First-principles data

1. Ga2Rh2Sr (No. 139): r2SCAN formation energy from the elements -0.76 eV atom⁻¹
2. SnKGeH (No. 156): HSE06 formation energy from the elements -0.15 eV atom⁻¹
3. PbCaSr (No. 194): r2SCAN, for the best-conducting or the mean polarisation ħω at interband Im ε = 1 (best-conducting or mean polarization) 0.52 eV
4. In3La (No. 221), element: La: a learned potential, harmonic, on a structure that the potential relaxed and DFT didn't lowest Γ-point optical phonon frequency from a machine-learned potential (negative if imaginary) 75 1/cm, maximum phonon frequency at Γ from a machine-learned interatomic potential (no NAC) 152 1/cm, minimum phonon frequency over cell-doubling q-points with a machine-learned interatomic potential (negative values denote imaginary frequencies) 24 1/cm, imaginary soft-mode frequency from an ML potential (most negative value, 0 if none) 0 1/cm, highest phonon wavenumber calculated with a machine-learning force field 159 1/cm, ⟨ω_ph⟩ (ML potential) 96 1/cm
5. In4Pt4Na (No. 166): r2SCAN bandwidth of hyperbolic dispersion 0.00 eV, chroma 15, color coordinate L* 83, CIELAB red–green component 2, CIELAB b* 15, smallest eigenvalue of the plasma frequency tensor 4.97 eV
6. ReVO6 (No. 99): HSE06 calculated E_gap 0.74 eV
7. CaGeP2S6 (No. 7): r2SCAN volume 22.4 Å³ per atom
8. YBr4O(ClO2) (P-1): r2SCAN optical dielectric constant 4.04
9. Na2K2B3N3 (No. 150): r2SCAN volume 29.6 Å³ per atom
10. Heusler GaPd2Li: r2SCAN, for the best-conducting or the mean polarisation (remark: above a zero of ε1 at 4.61 eV that is too damped to count) lowest plasmon excitation energy (polarization-averaged or polarized along the best-conducting direction) 16.73 eV
11. HfMoSi (F-43m), wavelength: 633, thickness: 10: PBE smallest eigenvalue of the plasma frequency tensor 4.72 eV, reflectance at 633 nm 61 %, plasmonic quality factor −ε_1/ε_2 at 633 nm 0.29, color coordinate L* 80, CIELAB red–green component 4, CIELAB b* -7
12. TlBSe3 (Cc): r2SCAN+rVV10 (remark: without LO-TO splitting) highest optical phonon frequency at Γ 663 1/cm
13. W4Ta (No. 87): time-dependent LDA main peak position of the TDDFT energy-loss function 24.9 eV
14. Sc2WO6 (P212121): r2SCAN mass density 5.81 g/cc, energy relative to competing phases 6 meV per atom, cohesive energy per atom 6.88 eV atom⁻¹
15. PbFCl-type CaHCl (No. 129): r2SCAN mass density 2.54 g/cc, energy relative to competing phases -31 meV per atom, cohesive energy per atom 3.65 eV atom⁻¹; vs lab value: density 2.45 g/cm³ (PbClF type, 298 K)
16. GaIn2Li (No. 123): r2SCAN volume 20.6 Å³ per atom
17. TiCs2N2 (No. 72): r2SCAN net magnetic moment μ 0.00 μB/atom
18. SnInTe2 (No. 166): r2SCAN+rVV10 mass density 6.62 g/cc, energy relative to competing phases 40 meV per atom, cohesive energy per atom 3.10 eV atom⁻¹, density of states at the Fermi level 0.43 per eV per atom
19. Re2BaP2 (No. 139): r2SCAN calculated E_gap 0.00 eV
20. AlLiSi (No. 129): r2SCAN volume 17.8 Å³ per atom; vs lab value: AlLiSi (F-43m): volume 17.38 Å³/atom (diffraction)
21. BiRb2H (No. 62): r2SCAN net magnetic moment μ 0.00 μB/atom
22. SbAsO4 (No. 141): r2SCAN formation energy from the elements -1.25 eV atom⁻¹
23. AlOs2Si (No. 225): r2SCAN ρ(300 K) 8.3 uOhm cm
24. RbMgAs (P4/nmm): r2SCAN net magnetic moment μ 0.00 μB/atom